Calculations on CaBeNH [P3m1] with SevenNet-0 (machine-learned potential) yield a lowest Γ-point phonon frequency excluding acoustic modes (imaginary reported as negative) of 272.7 cm^-1.
Calculations on PbCuF4 [C2/m] with WC (remark: doubtful: a missing or small moment may come from starting with too little spin, or none) yield a maximum site-projected spin moment of 0.000 Bohr magnetons.
With DFT (r2SCAN), we obtain for Y4PdPtAl2 [Pmm2] an a-axis lattice constant of 3.888 angstrom, a cell length b of 4.392 angstrom, a cell parameter along the c axis of 11.06 angstrom, a mass density of 6.254 g/cm^3 and a mean distance to the closest neighbouring atom of 2.863 angstrom.
With DFT (r2SCAN), we obtain for PdY [No. 63] a bulk modulus of 89 GPa.
Experiment gives unstrained Bi2O2Se (body-centred tetragonal, I4/mmm) an electron mass of 0.14 m_e (single crystal, in the basal plane, 10 K, ARPES). Calculations on Bi₂O₂Se [No. 139] (-0.75% uniaxial deformation along [100]) with DFT (r2SCAN) (remark: doubtful: the result may have an error that comes from the set-up or the analysis) yield a CBM effective mass of 0.19 m_0.
With r2SCAN-L, we obtain for ZnPb₂Mg₂Se₅ [No. 44] (remark: doubtful) a harmonic mean of the directional hole effective masses of 0.645 m_0.
With DFT (LDA), we obtain for MoV₂Ge₂ [No. 127] (biaxial ε∥ = +2%, (110) plane) an average DOS within approximately ±0.2 eV of the Fermi level of 0.951 states/eV per atom.
Calculations on KNaBeGeI6 [R3] with PET-MAD-S 1.6+D3(BJ) (machine-learned potential) (remark: without LO-TO splitting) yield a highest optical phonon frequency at Γ of 567 cm^-1.